Simulation summary

According to revPBE, Co (space group Fm-3m) has a mean density of states in a window of roughly ±0.2 eV centred on E$_{F}$ of 1.183 states/eV per atom, an average v$_{F}$ of 3.707 10⁵ m/s, a spin polarisation in the vicinity of the Fermi level of -74.28 %, a Hill shear modulus of 94.18 GPa, a VRH Young's modulus of 245.4 GPa and an elastic stiffness constant C$_{11}$ of 280.6 GPa. In experiments on it, the Young's modulus is 199.7 GPa (β (fcc), 298 K) and the C11 is 225 GPa (298 K). In experiments on Co (P63/mmc), the shear modulus is 75 GPa.
According to r2SCAN meta-GGA, rocksalt GeC has a mean density of states in a window of roughly ±0.2 eV centred on E$_{F}$ of 0.387 states/eV per atom and an average v$_{F}$ of 7.165 10⁵ m/s.
According to DFT (PBE), VTiTa$_{2}$C$_{4}$ (space group C2/m) (uniaxial [010] strain of -2.4%) has a mean density of states in a window of roughly ±0.2 eV centred on E$_{F}$ of 0.409 states/eV per atom, a total energy per atom referenced to zero strain of 9.575 meV/atom and a uniaxial normal stress (compression negative) of -12.58 GPa.
According to DFT-LDA, HfNi2 (space group I4/mmm) has a mean density of states in a window of roughly ±0.2 eV centred on E$_{F}$ of 0.758 states/eV per atom and an average v$_{F}$ of 3.380 10⁵ m/s.